Calculated properties

xenotime holmium phosphate by r2SCAN+D4 => incompressibility 163 GPa [expt.: bulk modulus = 152 GPa (zircon, single crystal, 300 K, high-pressure single-crystal XRD)]
calcium iodide [P-3m1, no. 164], r2SCAN+rVV10 optimized structure by G₀W₀@HSE06 => computed minimum direct band gap 6.40 eV
Pb5(PO4)3Cl [P63/m] by r2SCAN0 => computed minimum direct band gap 5.85 eV
tetragonal yttrium phosphate by DFT-PBE => formation energy -3.02 eV per atom
L12 ScPt3 by LAK => lattice parameter a 4.030 Å [expt.: a = 3.954 Å (diffraction)]
monoclinic sodium antimony disulfide [C2/c, no. 15], geometry optimized with r2SCAN by QSGW with the vertex => computed minimum direct band gap 2.07 eV [expt.: NaSbS2 (alloy, Fm-3m): smallest direct gap = 2.0 eV (film, optical absorption)]
pentaniobium trisilicide [I4/mcm, no. 140] by DFT-PBE => lattice parameter a 6.601 Å, c-axis lattice parameter 11.922 Å [expt.: a = 10.01, c = 5.07 Å (β, tetragonal)]
Cr23C6 [Fm-3m, no. 225] by DFT-r2SCAN => atomization energy per atom 4.23 eV per atom [expt.: cohesive energy = 5.02 eV per atom (cubic, atomization energy from thermochemical data at 298 K)]
CuAl2-type iron digermanide by r2SCAN+rVV10 => atomization energy per atom 4.29 eV per atom
neighborite (sodium magnesium fluoride) by rVV10 => incompressibility 74 GPa [expt.: bulk modulus = 75.7 GPa (perovskite, 298 K, adiabatic, Voigt-Reuss-Hill average)]
CZTS [I-4, no. 82], geometry optimized with r2SCAN by HSE06 with spin-orbit coupling => computed VBM–CBM gap 1.31 eV
chalcopyrite CdGeP2 [I-42d] by r2SCAN+rVV10 => formation energy -0.16 eV per atom [expt.: formation enthalpy = -97.2 kJ/mol]
K4Ge(P2S6)2 [C2/c, no. 15] by BEEF-vdW => V/N 28.4 Å³ per atom [expt.: volume = 25.91 Å³/atom (293 K, diffraction)]
MgNi3C [Pm-3m] by DFT-HSE06 => formation energy -0.11 eV per atom
Eu9MgB20O41S2 [P6_3/m, no. 176] by PBE+D3 => lattice parameter a 8.287 Å, c-axis lattice parameter 25.081 Å
dolomite calcium magnesium carbonate [R-3, no. 148] by r2SCAN+D3 => incompressibility 102 GPa [expt.: bulk modulus = 94.9 GPa (dolomite, ordered, single crystal, ultrasonic)]
tetragonal BiOBr [P4/nmm] by revPBE (remark: it relaxed far from the starting structure) => lattice parameter a 3.975 Å, c-axis lattice parameter 11.181 Å [expt.: a = 3.93, c = 8.13 Å (E0_1 type)]
chalcopyrite cadmium germanium arsenide by optB86b-vdW => incompressibility 56 GPa [expt.: bulk modulus = 69.7 GPa]
corundum-type V2O3 [R-3c] by vdW-DF2 => formation energy -2.60 eV per atom [expt.: formation enthalpy = -1219 kJ/mol (298 K, Kubaschewski thermochemical tables)]
NbFeSb [F-43m] by vdW-DF3-opt2 => lattice parameter a 5.922 Å [expt.: a = 5.95 Å (half-Heusler, ceramic)]
rubidium cobalt fluoride [Pm-3m, no. 221] by vdW-DF2 (remark: the highest polar mode's) => long-wavelength transverse optical (TO) phonon frequency 339 1/cm
Gd2CuO4 [I4/mmm], on the r2SCAN+U structure by PBEsol+U (remark: on the structure from r²SCAN+U) => electronic dielectric constant 6.93 [expt.: electronic permittivity = 5.9 (single crystal, in the basal plane, 300 K, infrared reflectance)]
thiospinel CuV2S4 by PBE0 => computed VBM–CBM gap 0.00 eV [expt.: band gap = 0 eV (spinel, a metal, no gap)]
Cs2CdGe3S8 [P2_12_12_1, no. 19] by BEEF-vdW => V/N 31.8 Å³ per atom [expt.: volume = 28.32 Å³/atom (293 K, diffraction)]
1T-tin diselenide [P-3m1, no. 164] by DFT (LDA) => computed VBM–CBM gap 0.16 eV [expt.: band gap = 1.0 eV (CdI2 type (C6), indirect)]
cubic BaZrO3 [Pm-3m] by BEEF-vdW (remark: without LO-TO splitting) => top zone-centre optical mode 467 1/cm [expt.: highest zone-centre phonon = 520 cm⁻¹ (cubic perovskite, ceramic, IR spectroscopy)]
rock-salt rubidium bromide by optB88-vdW => long-wavelength transverse optical (TO) phonon frequency 94.3 1/cm [expt.: zone-centre TO phonon = 90 cm⁻¹ (far-infrared spectroscopy)]
yellow indium(I) chloride by optB88-vdW => V/N 29.6 Å³ per atom [expt.: volume = 29.56 Å³/atom (diffraction)]
monoclinic gallium oxide by optB88-vdW => C33 313 GPa, C44 48.0 GPa, C66 89.9 GPa
rock-salt RbCl [Fm-3m] by BLYP (remark: of the electrons alone, at long wavelengths) => n 1.49, birefringence magnitude 0.000 [expt.: refractive index = 1.494 (at 589 nm)]
delafossite LaCuO2 by vdW-DF-cx (remark: without LO-TO splitting) => top zone-centre optical mode 641 1/cm [expt.: highest zone-centre phonon = 652 cm⁻¹ (3-layer polytype, powder, Raman)]
NaSmP2S6 [P2_1/c, no. 14] by revPBE => formation energy -0.88 eV per atom